Computed values

Experiment gives LiFePO4 (Pnma) an ordered moment of 4.09 μB (olivine, orthorhombic, for Fe, quoted from earlier work). At the MS2 level, triphylite (LiFePO4) shows a Fe spin magnetic moment ms of 3.34 μB.
Measurements on Y2O3 (Ia-3) find a volume of 14.90 Å³/atom (295 K, diffraction). According to SCAN, cubic Y2O3 has a V/N of 14.9 A^3/atom.